{"formula": "SnPb₂S₃", "sg": "Pmmn, orthorhombic", "xc": "PET-OMat-S (machine-learned potential)", "cell volume per atom [Å³ per atom]": 26.6}
{"formula": "B1 scandium nitride", "case": "+1.5% biaxial strain parallel to (110)", "xc": "OFR2", "cell volume per atom [Å³ per atom]": 11.6, "lab value": "unstrained ScN (Fm-3m): volume = 10.94 Å³/atom (diffraction)"}
{"formula": "Ga2S3", "sg": "Cmc21", "xc": "r²SCAN+D3(BJ)-ATM", "cell volume per atom [Å³ per atom]": 20.1, "lab value": "Ga2S3 (Cc): volume = 21.34 Å³/atom (294 K, diffraction)"}
{"formula": "MgTe (magnesium telluride)", "sg": "R3m, rhombohedral", "case": "at 1.5 GPa", "xc": "PBEsol", "cell volume per atom [Å³ per atom]": 32.2, "lab value": "MgTe (P63mc) at ambient pressure: volume = 32.42 Å³/atom (diffraction)"}
{"formula": "PbTi₃", "sg": "Cmcm, orthorhombic", "xc": "MACE-MPA-0 (machine-learned potential)", "cell volume per atom [Å³ per atom]": 18.6}
{"formula": "Sn₇Ge₃PbSi", "sg": "P3m1, trigonal", "case": "at 1.5 GPa", "xc": "r²SCAN", "cell volume per atom [Å³ per atom]": 30.3}
{"formula": "ordered Ga₀.₇₅Al₀.₂₅P₀.₇₅Sb₀.₂₅", "sg": "Amm2, orthorhombic", "xc": "r²SCAN+D3(BJ)", "cell volume per atom [Å³ per atom]": 22.1}
{"formula": "alpha-AuTi", "xc": "PBEsol", "cell volume per atom [Å³ per atom]": 16.4, "lab value": "AuTi (Pm-3m): volume = 17.23 Å³/atom (diffraction)"}
{"formula": "PbAlO₃", "sg": "P3̄1m, trigonal", "xc": "LDA", "cell volume per atom [Å³ per atom]": 14.1}
{"formula": "InCd₂N", "sg": "R3̄m, rhombohedral", "xc": "HSE06", "cell volume per atom [Å³ per atom]": 19.0}
{"formula": "CsSbI₆", "sg": "R3̄m, rhombohedral", "xc": "HISS", "cell volume per atom [Å³ per atom]": 45.5}
{"formula": "RhTiSc", "sg": "P4/nmm, tetragonal", "xc": "HSE06", "cell volume per atom [Å³ per atom]": 17.7}
{"formula": "WV", "sg": "Fd3̄m, cubic", "case": "+0.75% biaxial strain parallel to (111)", "xc": "HSE06", "cell volume per atom [Å³ per atom]": 14.4}
{"formula": "K5AuCl4", "sg": "C2/m", "xc": "PBEsol", "cell volume per atom [Å³ per atom]": 31.5}
{"formula": "ZnGeN2", "sg": "R-3m", "xc": "SevenNet-l3i5 (machine-learned potential)", "cell volume per atom [Å³ per atom]": 10.0, "lab value": "ZnGeN2 (Pna21): volume = 11.40 Å³/atom (diffraction)"}
{"formula": "ZrSrP₂O₈", "sg": "P3̄m1, trigonal", "xc": "HSE06", "cell volume per atom [Å³ per atom]": 14.2}